Calculated properties

GLLB-SC run on zabuyelite (dilithium carbonate) (C2/c) (remark: doubtful) finished: directionally averaged hole effective mass (harmonic mean) = 6.534 m0
r²SCAN run on aluminium monoselenide, 2D sheet finished: directionally averaged hole effective mass (harmonic mean) = 0.732 m0
GLLB-SC run on 2H-tungsten(IV) selenide finished: directionally averaged hole effective mass (harmonic mean) = 0.852 m0 [experiment: WSe2 (1H monolayer, P63/mmc): hole mass = 0.4 m_e (monolayer, doped, scanning SET compressibility)]
GGA-PBEsol run on InVC₂ (P6₃mc) finished: directionally averaged hole effective mass (harmonic mean) = 0.688 m0
GGA-PBEsol run on ZnCd₂WN₄ (Pc), (001) biaxial strain, ε = -1.5% finished: directionally averaged hole effective mass (harmonic mean) = 1.293 m0, strain energy per atom = 3.785 meV/atom, average of the two in-plane principal stresses (tension taken as positive) = -2.759 GPa
r²SCAN run on BeZn3S4 (P3m1), -2% biaxial strain in the (11-20) plane finished: directionally averaged hole effective mass (harmonic mean) = 0.564 m0, strain energy per atom = 7.473 meV/atom, average of the two in-plane principal stresses (tension taken as positive) = -3.166 GPa
LDA run on K₂SnGeCl₆ (Pm), (100) biaxial strain, ε = -0.75% (remark: doubtful) finished: directionally averaged hole effective mass (harmonic mean) = 1.145 m0
optB88-vdW run on SbScSe₂Te (R3m) finished: directionally averaged hole effective mass (harmonic mean) = 0.258 m0
r²SCAN run on YScIn2N4 (Cm) finished: directionally averaged hole effective mass (harmonic mean) = 0.573 m0
GGA-PBEsol run on AuPTe2O8 (P2) (remark: doubtful) finished: directionally averaged hole effective mass (harmonic mean) = 1.238 m0
r²SCAN run on Al₆P₅As (Cm) finished: directionally averaged hole effective mass (harmonic mean) = 0.392 m0
GGA-PBEsol run on titanium orthosilicate (P2), (100) biaxial strain, ε = +3% (remark: doubtful) finished: directionally averaged hole effective mass (harmonic mean) = 2.232 m0
GGA-PBEsol run on ordered Ga₀.₆Al₀.₄As (R3m) finished: directionally averaged hole effective mass (harmonic mean) = 0.128 m0
SCAN run on calcium carbonate (Pnma), (001) biaxial strain, ε = +2.4% (remark: doubtful) finished: directionally averaged hole effective mass (harmonic mean) = 2.806 m0
GGA-PBEsol run on ordered Ba₀.₇₅Sr₀.₂₅Te (Pm3̄m), +1% uniaxial strain parallel to [110] finished: directionally averaged hole effective mass (harmonic mean) = 0.354 m0, strain energy per atom = 0.464 meV/atom, σ_uniaxial (tensile > 0) = 0.367 GPa
GGA-PBEsol run on MgCd₅S₃Se₃ (P3m1) finished: directionally averaged hole effective mass (harmonic mean) = 0.274 m0